{"formula": "ordered CsBaAs₀.₅Sb₀.₅", "sg": "No. 99", "xc": "r2SCAN meta-GGA", "volume [Å³/atom]": 49.5}
{"formula": "B2 scandium antimonide", "xc": "PET-MAD-S 1.6 (machine-learned potential)", "volume [Å³/atom]": 23.9, "expt.": "ScSb (Fm-3m): volume = 24.87 Å³/atom (diffraction)"}
{"formula": "Zr4N3", "sg": "R3m", "xc": "DFT (PBEsol)", "volume [Å³/atom]": 13.5}
{"formula": "PdPt₂BiTe", "sg": "No. 11", "xc": "r2SCAN meta-GGA", "volume [Å³/atom]": 21.6}
{"formula": "Mn₂CoGe", "sg": "No. 123", "xc": "DFT (PBEsol)", "volume [Å³/atom]": 11.6}
{"formula": "Cu₃Au₂AgPb₂", "sg": "No. 38", "xc": "PET-OMat-S (machine-learned potential)", "volume [Å³/atom]": 19.4}
{"formula": "Sr₂Pt₄AgSb₃", "sg": "No. 115", "case": "uniaxially strained by -4.5% along [001]", "xc": "PET-MAD-S 1.6 (machine-learned potential)", "volume [Å³/atom]": 22.6}
{"formula": "HfPt₂Se₆", "sg": "No. 12", "xc": "DFT-LDA", "volume [Å³/atom]": 22.0}
{"formula": "Mg₃Nb₂Se₈", "sg": "No. 12", "xc": "HSE06 hybrid DFT", "volume [Å³/atom]": 25.5}
{"formula": "ordered W₀.₂₅Mo₀.₇₅STe", "sg": "No. 187", "xc": "rev-vdW-DF2", "volume [Å³/atom]": 21.3}
{"formula": "Y₃Sb₂Se", "sg": "No. 71", "xc": "PET-OMAD-S (machine-learned potential)", "volume [Å³/atom]": 26.7}
{"formula": "SrPbZrVO₆", "sg": "No. 216", "xc": "DFT (PBEsol)", "volume [Å³/atom]": 12.6}
{"formula": "CrPt", "sg": "P4/mmm", "case": "-2% uniaxial strain along [001]", "xc": "mBEEF", "volume [Å³/atom]": 13.7}
{"formula": "Ag2LiSbS4", "sg": "I-42m", "xc": "WC", "volume [Å³/atom]": 23.1}
{"formula": "CdPbSSe", "sg": "No. 160", "xc": "HSE06 hybrid DFT", "volume [Å³/atom]": 31.8}
{"formula": "MoWCoNi₂Si₄", "sg": "No. 5", "case": "at 8 GPa", "xc": "BEEF-vdW", "volume [Å³/atom]": 13.7}
{"formula": "Ge₃SeTe₂", "sg": "No. 59", "case": "uniaxially strained by +1.2% along [100]", "xc": "BEEF-vdW", "volume [Å³/atom]": 28.1}
{"formula": "Ba₂GaSbO₆", "sg": "No. 225", "xc": "r2SCAN meta-GGA", "volume [Å³/atom]": 13.1}
{"formula": "yttrium fluoroselenide (YSeF)", "sg": "No. 12", "xc": "vdW-DF-cx", "volume [Å³/atom]": 20.9, "expt.": "YSeF (Pnma): volume = 21.28 Å³/atom (diffraction)"}
{"formula": "FeCu₃", "sg": "No. 63", "xc": "PET-OMat-S (machine-learned potential)", "remark": "doubtful", "volume [Å³/atom]": 12.0}
{"formula": "Pb₂SnTi₃O₉", "sg": "No. 123", "case": "at 6 GPa", "xc": "r2SCAN meta-GGA", "volume [Å³/atom]": 11.8}
{"formula": "ordered Ca₂AsCl₀.₅I₀.₅", "sg": "No. 160", "case": "R3m configuration, 10% heteroatomic pairs", "xc": "r2SCAN meta-GGA", "volume [Å³/atom]": 29.0}
{"formula": "Ti₄RuNiAl₆", "sg": "No. 44", "xc": "DFT (PBEsol)", "volume [Å³/atom]": 14.7}
{"formula": "VW₄Ge₃", "sg": "No. 140", "case": "-0.75% (001) biaxial strain", "xc": "DFT (PBEsol)", "volume [Å³/atom]": 14.5}
{"formula": "Nb3Au", "sg": "Pm-3n", "case": "+1.5% uniaxial strain along [001]", "xc": "DFT (PBEsol)", "volume [Å³/atom]": 17.4, "expt.": "unstrained Nb3Au (Pm-3n): volume = 17.66 Å³/atom (diffraction)"}
{"formula": "Mg₃SiS₂F₆", "sg": "No. 164", "xc": "SevenNet-l3i5+D3(BJ) (machine-learned potential)", "volume [Å³/atom]": 12.3}
{"formula": "MgB₂GeO₆", "sg": "No. 148", "xc": "MACE-MPA-0 (machine-learned potential)", "volume [Å³/atom]": 9.0}
{"formula": "TiAu₄", "sg": "No. 87", "xc": "HSE12", "volume [Å³/atom]": 16.8}
{"formula": "ordered Bi₂S₁.₅Te₁.₅", "sg": "No. 8", "case": "-3% (0001) biaxial strain", "xc": "PET-OMat-S+D3(BJ) (machine-learned potential)", "volume [Å³/atom]": 28.6}
{"formula": "Sc₅Zn₄Al", "sg": "No. 123", "xc": "r2SCAN+SOC", "volume [Å³/atom]": 18.6}
{"formula": "ScGaAl₂O₆", "sg": "No. 164", "case": "uniaxially strained by -3% along [0001]", "xc": "PET-OMat-S (machine-learned potential)", "volume [Å³/atom]": 10.1}
{"formula": "PdCoAu₆", "sg": "No. 139", "xc": "PET-OMat-S (machine-learned potential)", "volume [Å³/atom]": 16.9}